Simulation summary

Cu2ZnGeSTe3 (#38) was studied in AM05, where its calculated band gap equals 0.0 eV.

ordered AlP0.2Sb0.8 (#82) (at p = 3 GPa) was studied in HSE06, where its calculated band gap equals 1.7 eV.

Within r²SCAN, BaCo6As2 (#123) (+1.6% (001) biaxial strain) is found to have a calculated band gap of 0.0 eV.

Pb6Zn4Se2TeS7 (#6) was studied in B3LYP, where its calculated band gap equals 1.8 eV.

Within r²SCAN, Na3TaSe4 (#121) is found to have a calculated band gap of 2.6 eV.

Ti6HfAl (P-6m2) was studied in SCAN, where its calculated band gap equals 0.0 eV.

Within BLYP, Rh3Ni5 (Cmmm) is found to have a calculated band gap of 0.0 eV.

monoclinic cadmium metasilicate (under uniaxial strain of +1% in the [010] direction) was studied in HSEsol, where its calculated band gap equals 4.3 eV. Experimentally, unstrained CdSiO3 (P21/c) has a band gap of 5.1 eV (powder, 10 K, synchrotron UV-VUV luminescence excitation edge).

NdCuCoP2 (#119) was studied in HSE06, where its calculated band gap equals 0.0 eV.

Within DSH, coesite (silica) (#15) (-0.8% (010) biaxial strain) is found to have a calculated band gap of 10.2 eV. Experiment gives unstrained SiO2 (phase not stated) a band gap of 9.0 eV (indirect).

PbCoF4 (C2/m) was studied in r²SCAN (remark: doubtful: two programs disagree under PBEsol), where its calculated band gap equals 1.9 eV.

CsMg4Bi3 (#123) was studied in LAK, where its calculated band gap equals 0.8 eV.